Calculated properties

W$_5$B$_{21}$ [No. 176] by r2SCANh => bulk modulus B 301 GPa
spinel Cr$_2$ZnSe$_4$ by LAK => ΔH$_f$ -0.9 eV per atom
szomolnokite (FeSO4·H2O) [C2/c] by BEEF-vdW => mean atomic volume 11 Å3/atom; vs experiment: volume = 10.12 Å³/atom (diffraction)
BaMnO3 [P63mc] by BEEF-vdW (remark: without LO-TO splitting) => highest phonon wavenumber at q = 0 (without LO–TO splitting) 634 cm-1; vs experiment: highest zone-centre phonon = 663 cm⁻¹ (polycrystal, 300 K, infrared reflectivity)